Simulation summary

monoclinic germanium(IV) oxide (GeO2) [C2/m, No. 12], uniaxial strain ε = -0.5% along [001] by r2SCAN => electron band mass 0.53 m₀
ScInSi2O7 [Imma] by r2SCAN => atomic volume 9.4 Å3/atom
C28H12F4N4O2S2 [P-1] by SCAN0 => theoretical direct band gap 1.518 eV
triclinic C4H8N10O8 [P-1, No. 2] by r2SCAN+rVV10 => theoretical direct band gap 2.914 eV
cubic palladium monogermanide (PdGe) [F-43m, No. 216] by optB88-vdW => atomic volume 22.8 Å3/atom; vs experiment: PdGe (Pnma): volume = 15.75 Å³/atom (diffraction)
tetragonal KAu2P [I-42d, No. 122] by PBEsol (remark: doubtful) => static dielectric constant κ 22.4
triclinic C6H12Cl2HgN4S3 [P-1, No. 2] by r2SCAN+D3(BJ) => formation energy per atom -0.22 eV per atom
orthorhombic C3Si [Pmma, No. 51], +3% biaxial strain parallel to (001) by HSE06 => theoretical bandgap 1.66 eV